Calculated properties

r²SCAN run on Ba6Sr2MgCa3 (space group Imm2), -0.75% uniaxial strain along [100] finished: longest distance from Mg to its first shell of neighbours = 3.980 Å, mean transverse strain = 0.204 %
r²SCAN run on InGaBAlAs₄ (space group Pm) finished: volume = 22 Å³ per atom
SOGGA run on GaPtZr (space group P6₃/mmc) finished: volume = 17 Å³ per atom
r²SCAN run on AuAg (space group Pmma) finished: bulk modulus = 127 GPa
r²SCAN run on GeS2 (space group I4/mcm) finished: volume = 19 Å³ per atom; vs observed: GeS2 (I-42d): volume = 22.88 Å³/atom (diffraction)
PET-OMat-S (machine-learned potential) run on Al₃NiZnIrZr₃ (space group P-6) (remark: doubtful: it relaxed to a cell whose proportions differ from the given one's by over 8%; without LO-TO splitting) finished: highest zone-center phonon = 302 cm⁻¹
r²SCAN run on CrMo₂TaO₆ (space group R3) (remark: doubtful) finished: volume = 11 Å³ per atom
GGA-PBEsol run on LaAcRb₂Se₄ (space group P2/m), with the lattice vectors of K₂AcLaSe₄ (remark: without LO-TO splitting) finished: highest zone-center phonon = 159 cm⁻¹
LDA run on Ag₂GeMoN₄ (space group I-4) finished: hole mass (harmonic mean over directions) = 1.171 m_e
DD-r2SCANH run on Al₄ZnMgO₈ (space group R3m) finished: calculated band gap = 7.7 eV
optB88-vdW run on ZnLa₂Si (space group Fm-3m) finished: density of states within about 0.2 eV of the Fermi level = 0.718 states/eV per atom, mean Fermi velocity = 3.557 10⁵ m/s
MACE-MPA-0 (machine-learned potential) run on BiGa₂SbO₈ (space group Immm), with the lattice vectors of Al₂BiSbO₈ finished: lowest optical phonon at the zone centre (negative if imaginary) = 68.94 cm⁻¹
r²SCAN run on Ga₅P₄Sb (space group Cm), with the lattice vectors of Ga₅As₄Sb finished: lowest optical phonon at the zone centre (negative if imaginary) = 67.72 cm⁻¹
HSE06+D3(BJ) run on AlTe (space group R-3m), +1.5% biaxial strain in the (0001) plane finished: calculated band gap = 1.6 eV
PET-OMAD-S (machine-learned potential) run on GaP (remark: without LO-TO splitting) finished: highest zone-center phonon = 348 cm⁻¹; vs observed: highest zone-centre phonon = 367 cm⁻¹ (zinc blende, Raman spectroscopy)
PET-OMat-S (machine-learned potential) run on SnAg₂Te₃ (space group Cmc2₁) (remark: without LO-TO splitting) finished: highest zone-center phonon = 176 cm⁻¹